Simulation summary

r2SCAN predicts that neutral interstitial Na (Na(i)) in Na2PdC2 (P-3m1) (30-atom supercell) has a calculated widest gap near the Fermi level of 0.925 eV and a calculated gap between filled and empty levels of 0.000 eV. In experiments on undoped Na2PdC2 (P-3m1), the smallest direct gap is 2.09 eV (powder, diffuse reflectance). PBE gives TlBiS2 (R-3m) a calculated widest gap near the Fermi level of 0.503 eV and a calculated gap between filled and empty levels of 0.503 eV. Experimentally, it has a band gap of 0.4 eV. HSEsol predicts that Se-site Te (Te(Se)) in a sheet of InGaSSe (1 of 9 replaced) has a calculated widest gap near the Fermi level of 2.012 eV and a calculated gap between filled and empty levels of 2.012 eV. PBEsol gives Ge-site Ga (Ga(Ge)) in GeO2 (I4_1/amd) (1 of 10 replaced) a calculated widest gap near the Fermi level of 2.434 eV and a calculated gap between filled and empty levels of 0.000 eV. Measurements on undoped GeO2 (rutile, P42/mnm) find a band gap of 4.68 eV (10 K, optical absorption). r2SCAN gives AlBN2 (P3m1) (with -2% equibiaxial strain parallel to (0001) in the ordered crystal's frame) a calculated widest gap near the Fermi level of 4.114 eV and a calculated gap between filled and empty levels of 4.114 eV. r2SCAN+D3(BJ) predicts that a neutral Al interstitial in GaAl2As3 (Imm2) (30-atom cell) (remark: doubtful: the k-points may have missed a band edge, or a crossing of bands) has a calculated widest gap near the Fermi level of 0.717 eV. PBE gives N substituting for O (next to 1 W) in WO3 (P-421m) (4.17% N) (remark: doubtful: the cell isn't fully relaxed) a calculated widest gap near the Fermi level of 0.536 eV and a calculated gap between filled and empty levels of 0.119 eV. Experiment gives undoped WO3 (phase not stated) a band gap of 2.6 eV (direct). PBE+D3(BJ) gives Se-site Cl (Cl(Se)) in BaCu2Se2 (I4/mmm) (1 of 10 replaced) a calculated widest gap near the Fermi level of 0.693 eV and a calculated gap between filled and empty levels of 0.000 eV. Experimentally, BaCu2Se2 (Pnma) has an optical gap of 1.8 eV (roughly, at room temperature, by optical transmission and diffuse reflectance, on a polycrystal). HSE06 gives a neutral Se-on-Te antisite (next to 3 Ga) in InGaSeTe (P3m1) (32-atom cell) a calculated widest gap near the Fermi level of 0.790 eV and a calculated gap between filled and empty levels of 0.790 eV. PBE predicts that Cr substituting for Mn in rutile MnF2 (P42/mnm) (1 in 8) has a calculated widest gap near the Fermi level of 0.831 eV and a calculated gap between filled and empty levels of 0.741 eV. Measurements on undoped MnF2 (rutile, P42/mnm) find a band gap of 9.0 eV. HSE06@PBE gives GaAlAs2 (Cm) a calculated widest gap near the Fermi level of 1.609 eV and a calculated gap between filled and empty levels of 1.609 eV. r2SCAN predicts that Si-site Co (Co(Si)) (site 4 of 5) in SnSi13 (R3) (1 of 26 replaced) has a calculated widest gap near the Fermi level of 0.339 eV and a calculated gap between filled and empty levels of 0.000 eV.